Task: estimate the PBE0@PBE result for β-PbF₂ (at p = 20 GPa).
Answer: calculated bandgap energy 6.14 eV
Experiment gives PbF2 (CaF2 type, Fm-3m) at ambient pressure a band gap of 5.0 eV (approximate).

Task: estimate the HSE06@PBE result for fluorite-type HgF₂ (fixed CdF₂ cell).
Answer: calculated bandgap energy 2.95 eV

Task: estimate the GW (G0W0@PBEsol) result for CdTe ((001) in-plane biaxial strain of +1%).
Answer: calculated bandgap energy 1.25 eV
Measurements on unstrained CdTe (sphalerite, F-43m) find a band gap of 1.5 eV (at Γ).

Q: What does PBEsol give for L12 Pt3Lu [Pm-3m]?
A: The calculated bandgap energy is 0.00 eV.

Q: What does TPSS give for A15 V₃Ge [Pm-3n]?
A: The calculated bandgap energy is 0.00 eV.
As measured, it has a band gap of 0 eV (A15, a metal, no gap).

Q: What does LDA (VWN) give for Al2SbP [P-4m2]?
A: The calculated bandgap energy is 0.54 eV.

Task: estimate the PBEsol result for tetragonal LaCu₂Si₂ [I4/mmm].
Answer: calculated bandgap energy 0.00 eV
In experiments on it, the band gap is 0 eV (ThCr2Si2 type, a metal, no gap).

Task: estimate the HSE06 result for alpha-LiAlO2 [R-3m].
Answer: calculated bandgap energy 8.34 eV

Q: What does GLLB-SC give for cubic ZrPdSn [F-43m]?
A: The calculated bandgap energy is 0.51 eV.

Q: What does mBJ give for zinc-blende BeTe (uniaxially strained by +2% along [111], zero transverse strain)?
A: The calculated bandgap energy is 2.62 eV.
When unstrained BeTe (F-43m) is measured, the band gap is 2.8 eV.

Task: estimate the HSE06@PBE result for rhombohedral KNbO3 [R3m].
Answer: calculated bandgap energy 3.99 eV

Q: What does PBEsol give for B2 ScRu [Pm-3m] ((001) in-plane biaxial strain of -1%)?
A: The calculated bandgap energy is 0.00 eV.

Q: What does PBE+D3 give for hexagonal LiBC [P6₃/mmc] (at p = 12 GPa)?
A: The calculated bandgap energy is 0.86 eV.

Task: estimate the GW (G0W0@PBE) result for half-Heusler TiCoSb.
Answer: calculated bandgap energy 1.33 eV

Q: What does r²SCAN0 give for tetragonal PbTiO₃ [P4mm] ((001) in-plane biaxial strain of +2%)?
A: The calculated bandgap energy is 3.89 eV.

Task: estimate the HSE06@PBE result for scheelite CaWO₄.
Answer: calculated bandgap energy 5.86 eV

Q: What does LDA (VWN) give for GaBP2 [P3m1] (+2% biaxial strain in the (0001) plane)?
A: The calculated bandgap energy is 0.43 eV.

Q: What does LDA give for cubic LiInGe [F-43m] (fixed LiInSn cell)?
A: The calculated bandgap energy is 0.00 eV.

Q: What does GW (G0W0@PBE) give for GeS [R3m] (remark: doubtful: the step to a band edge, which was taken from another method's bands, may not hold here)?
A: The calculated bandgap energy is 0.20 eV.
In the lab, GeS (Pnma) shows a band gap of 1.6 eV.

Q: What does PBE0@PBE give for stishovite (SiO₂) (at p = 5 GPa)?
A: The calculated bandgap energy is 8.54 eV.
Experimentally, SiO2 (P42/mnm) at ambient pressure has an optical gap of 8.75 eV (single crystal, 290 K, optical absorption threshold).

Q: What does HSE06@PBE give for Hf2N2S [P-3m1] (at 12 GPa)?
A: The calculated bandgap energy is 1.86 eV.

Q: What does HSE06+D3(BJ) give for InN ((0001) in-plane biaxial strain of -1.6%)?
A: The calculated bandgap energy is 0.72 eV.
As measured, unstrained InN (wurtzite, P63mc) has a band gap of 0.7 eV (298 K, approximate).

Q: What does PBEsol give for delafossite CuAlO₂ [R-3m]?
A: The calculated bandgap energy is 1.94 eV.

Q: What does PBEsol give for cubic CaTl₃ [Pm-3m]?
A: The calculated bandgap energy is 0.00 eV.
Experiment gives it a band gap of 0 eV (a metal, no gap).